Calculated properties

Calculations on tetragonal Zn6NbHf [P4/mmm, no. 123] with r²SCAN yield a calculated band gap Eg of 0.0 eV.

Calculations on monoclinic WNbS4 [C2/m, no. 12] with r2SCAN+rVV10 yield a frequency of the lowest Γ-point optical mode (negative values denote imaginary frequencies) of 62.91 cm^-1.

With SG4, we obtain for NaLi2TaSSe3 [Cm] an average ε∞ of 2.948 and a zero-frequency electronic refractive index (directional average) of 1.717.

With GGA-PBEsol, we obtain for orthorhombic MoIrRuNb [Pmmm, no. 47] a Voigt-Reuss-Hill Poisson ratio ν_VRH of 0.320, a longitudinal wave velocity of the polycrystalline aggregate of 5.806 km s⁻¹, a vt (polycrystal) of 2.985 km s⁻¹ and an elastic Debye temperature θD of 404.0 K.

With HSE12, we obtain for monoclinic Cu3LiO2 [P2, no. 3] a calculated Eg (direct) of 3.019 eV.

Calculations on trigonal Al4InBAs6 [P3m1, no. 156] with GFN1-xTB (tight binding) yield a frequency of the lowest Γ-point optical mode (negative values denote imaginary frequencies) of -34.21 cm^-1.

Calculations on hexagonal SnSi3 [P-6m2, no. 187] with optPBE-vdW yield a near-Fermi-level density of states (DOS, window half-width ≈ 0.2 eV) of 0.114 states/eV per atom.

With EAM (force field), we obtain for L12 Co3Ta [Pm-3m, no. 221] a volume per atom of 12 Å^3/atom. In the lab, it shows a volume of 12.36 Å³/atom (diffraction).

With GGA-PBEsol, we obtain for monoclinic Sn2Pb2TeSSe2 [Pm, no. 6] a volume per atom of 28 Å^3/atom.

With GGA-PBEsol, we obtain for A15 trichromium silicide (-1.2% isotropic strain within the (110) plane) (remark: without LO-TO splitting) a highest phonon wavenumber at q = 0 (without LO–TO splitting) of 446 cm^-1.

With rVV10, we obtain for trigonal MoNbSe3Te [P3m1, no. 156] (-1% isotropic strain within the (0001) plane) a near-Fermi-level density of states (DOS, window half-width ≈ 0.2 eV) of 0.568 states/eV per atom, a strain energy of 2.437 meV/atom and an average of the two in-plane principal stresses (tension taken as positive) of -1.685 GPa.

With evGW0@PBEsol, we obtain for SnGe3S4 [Pm] (on the lattice of SnGe3Se4) a calculated band gap Eg of 1.9 eV. Measurements on Ge0.75Sn0.25S (Pnma) find a band gap of 1.4 eV (nanostructure, diffuse reflectance).